First-principles data

crystal, space group, method, result, expt.
RhSb2, P21/c, rev-vdW-DF2, volume 22.3 Å³ per atom, volume 21.58 Å³/atom (diffraction)
CsSbS₆, "Pmn2₁, no. 31", r²SCAN+rVV10, calculated least direct gap 2.23 eV, CsSbS6 (P21/c): band gap 2.25 eV (experimental gap quoted from McCarthy and Kanatzidis)
CsSc₃O₅, "Pmmm, no. 47", DFT (r2SCAN), density 4.35 g/cm³; energy above competing phases 45 meV/atom; cohesive energy 6.40 eV/atom, -
VSbO₅, "C2/c, no. 15", r²SCAN+rVV10, net magnetic moment 0.00 μB per atom, -